Calculated properties

Compound & Space group & System & Functional & Remark & Calculated band-gap energy [eV] & measured \\
\hline
CsKAgInCl$_{6}$ & P4$_{2}$/mmc & - & HSE06@PBE & - & 2.22 & - \\
FeOCl-type titanium nitride bromide & - & - & HSEsol & - & 1.48 & - \\
Ti$_{2}$ZrVSi$_{4}$ & Pmmm & - & r²SCAN & - & 0.00 & - \\
GeSi$_{5}$ & C2/m & +3.6% biaxial strain in the (100) plane & GFN1-xTB (tight binding) & - & 0.00 & - \\
Sc$_{2}$CH$_{2}$ & I-4m2 & - & rev-vdW-DF2 & - & 0.83 & - \\
MoSSe & P-6m2 & - & HSE06@PBE & - & 1.18 & MoSSe (Janus 1H monolayer, P3m1): optical gap 1.75 eV (monolayer, 77 K, photoluminescence) \\
Sr$_{2}$ZrTiO$_{6}$ & I4/m & - & HSE06 & - & 4.08 & - \\
MgZnO2 & R3m & - & PBEsol & - & 1.61 & MgZnO2 (alloy, P63mc): band gap 4.5 eV (film) \\
GeSb2Te4 & - & sheet & r²SCAN & - & 0.52 & - \\
Tl2Ga2SeTe3 & Pma2 & - & PBEsol & doubtful: the gap is so narrow that the bands may be crossed or inverted & 0.11 & - \\
PbSb & Fm-3m & - & MS2 & - & 0.00 & PbSb (phase not stated): band gap 0 eV (a metal, no gap) \\
Ta$_{4}$C & Pm-3m & - & PBE & - & 0.00 & - \\